DFT results

Formula	Symmetry	Case	Theory	Remark	Result	lab value
orthorhombic HfNbGe$_2$	Imm2	on the lattice of HfMoGe2	DFT-PBEsol	-	N(E) within ~0.2 eV of E$_F$ 0.896 states/eV per atom; ⟨v$_F$⟩ 2.256 10⁵ m/s; polarization-averaged intraband plasma energy 3.120 eV; directionally averaged resistivity–mean free path product 14.99 10⁻¹⁶ Ω m²	-
tetragonal TiZn$_2$Si	P4/mmm	-	DFT (LDA)	-	N(E) within ~0.2 eV of E$_F$ 0.308 states/eV per atom; ⟨v$_F$⟩ 6.079 10⁵ m/s	-
rhombohedral Ba$_2$Cu$_3$	R$\bar{3}$m	-	r2SCAN+SOC	-	N(E) within ~0.2 eV of E$_F$ 0.503 states/eV per atom	-
rhombohedral Ti$_3$S	R$\bar{3}$c	-	WC	-	N(E) within ~0.2 eV of E$_F$ 1.017 states/eV per atom	-
MgHfGa2	P4/mmm	-	DFT-r2SCAN	-	N(E) within ~0.2 eV of E$_F$ 0.310 states/eV per atom; ⟨v$_F$⟩ 7.655 10⁵ m/s; polarization-averaged intraband plasma energy 5.804 eV; unscreened plasma energy in the basal plane 5.621 eV; bare c-axis plasma frequency ω$_p$,c 6.154 eV; directionally averaged resistivity–mean free path product 13.65 10⁻¹⁶ Ω m²	-
PdCuZn4	C2/m	-	vdW-DF-cx	-	N(E) within ~0.2 eV of E$_F$ 0.276 states/eV per atom	-
hexagonal VSe$_2$ (vanadium(IV) selenide)	P6$_3$/mmc	on the lattice of VS2	BEEF-vdW	-	N(E) within ~0.2 eV of E$_F$ 0.351 states/eV per atom; spin polarization near the Fermi level 5.75 %; highest spin magnetic moment among all atomic sites 0.849 Bohr magnetons	-
trigonal InAl$_2$P$_2$Sb	P3m1	-	OFR2	-	N(E) within ~0.2 eV of E$_F$ 0.098 states/eV per atom	-
Ba6PtAg	Amm2	-	AM05	-	N(E) within ~0.2 eV of E$_F$ 1.083 states/eV per atom	-
hexagonal YTi$_2$Al$_6$	P6/mmm	-	HISS	-	N(E) within ~0.2 eV of E$_F$ 0.368 states/eV per atom	-
tetragonal WNi$_3$Cd$_2$	P4/mmm	-	DFT-PBEsol	-	N(E) within ~0.2 eV of E$_F$ 0.569 states/eV per atom; G$_{VRH}$ 69.08 GPa; Hill-averaged Young's modulus 182.6 GPa; second-order elastic constant C$_{11}$ 287.9 GPa; second-order elastic constant C$_{12}$ 103.9 GPa; second-order elastic constant C$_{13}$ 136.1 GPa	-
Mo3Ir	Pm-3n	-	mBEEF	-	N(E) within ~0.2 eV of E$_F$ 1.022 states/eV per atom	-
hexagonal Ba$_2$PdAuP$_2$	P$\bar{6}$m2	at 4 GPa	DFT-r2SCAN	doubtful: the average over energy may be far from the value at the Fermi level itself, and can even change the other way	N(E) within ~0.2 eV of E$_F$ 0.190 states/eV per atom	-
monoclinic Ag$_6$In	C2/m	on the lattice of Ag6Al	DFT-r2SCAN	-	N(E) within ~0.2 eV of E$_F$ 0.261 states/eV per atom	-
trigonal Ga$_2$Al$_2$N$_3$As	P3m1	+3% biaxial strain in the (0001) plane	LAK	-	N(E) within ~0.2 eV of E$_F$ 0.068 states/eV per atom	-
hexagonal TaGeSe$_2$	P$\bar{6}$m2	-	DFT-HSE06	-	N(E) within ~0.2 eV of E$_F$ 0.387 states/eV per atom; ⟨v$_F$⟩ 4.888 10⁵ m/s; G$_{VRH}$ 32.88 GPa; Hill-averaged Young's modulus 85.35 GPa; second-order elastic constant C$_{11}$ 141.5 GPa; second-order elastic constant C$_{12}$ 32.84 GPa	-
tetragonal CaCdGe	P4/nmm	on the lattice of CaMgGe	DFT-PBEsol	-	N(E) within ~0.2 eV of E$_F$ 0.218 states/eV per atom	-
cubic Rh$_3$Al	Pm$\bar{3}$m	-	DFT-r2SCAN	-	N(E) within ~0.2 eV of E$_F$ 0.858 states/eV per atom; ⟨v$_F$⟩ 3.510 10⁵ m/s; polarization-averaged intraband plasma energy 5.417 eV; directionally averaged resistivity–mean free path product 8.031 10⁻¹⁶ Ω m²	-
tetragonal NbPd$_4$	I4/m	-	MS1	-	N(E) within ~0.2 eV of E$_F$ 0.777 states/eV per atom	-
tetragonal La$_5$Ag	P4/mmm	+3% biaxial strain in the (110) plane, other dimensions held	MS-B86bl	-	N(E) within ~0.2 eV of E$_F$ 1.634 states/eV per atom; E$_{strain}$ 9.018 meV per atom; half-trace of the in-plane stress tensor (compression negative) 1.482 GPa	-
orthorhombic Y$_2$Ni$_2$Si	Immm	-	rev-vdW-DF2	-	N(E) within ~0.2 eV of E$_F$ 0.724 states/eV per atom	-
Nb (niobium metal)	-	+1.5% uniaxial strain along [001]	DFT-r2SCAN	-	N(E) within ~0.2 eV of E$_F$ 1.484 states/eV per atom; ⟨v$_F$⟩ 5.722 10⁵ m/s; polarization-averaged intraband plasma energy 9.223 eV; unscreened plasma energy in the basal plane 9.272 eV; bare c-axis plasma frequency ω$_p$,c 9.124 eV; directionally averaged resistivity–mean free path product 3.979 10⁻¹⁶ Ω m²	unstrained Nb (Im-3m): plasma energy 7.91 eV (from infrared Drude fit, optical), plasma energy 7.21 eV (from infrared Drude fit, optical), product of resistivity and mean free path 3.72 10⁻¹⁶ Ω m² (the material constant of Mayadas et al.)
cubic TiFeCoSi	F$\bar{4}$3m	+0.75% biaxial strain in the (001) plane	DFT-r2SCAN	-	N(E) within ~0.2 eV of E$_F$ 0.406 states/eV per atom; ⟨v$_F$⟩ 2.750 10⁵ m/s; spin polarization near the Fermi level 99.52 %; highest spin magnetic moment among all atomic sites 0.766 Bohr magnetons; E$_{strain}$ 1.263 meV per atom; half-trace of the in-plane stress tensor (compression negative) 2.220 GPa	-
hexagonal FeCo$_4$Mn	P6/mmm	+2.4% uniaxial strain along [0001]	DFT-PBEsol	doubtful	N(E) within ~0.2 eV of E$_F$ 0.970 states/eV per atom; spin polarization near the Fermi level -39.92 %; highest spin magnetic moment among all atomic sites 2.922 Bohr magnetons; E$_{strain}$ 6.583 meV per atom; uniaxial tensile stress (negative in compression) 7.810 GPa	-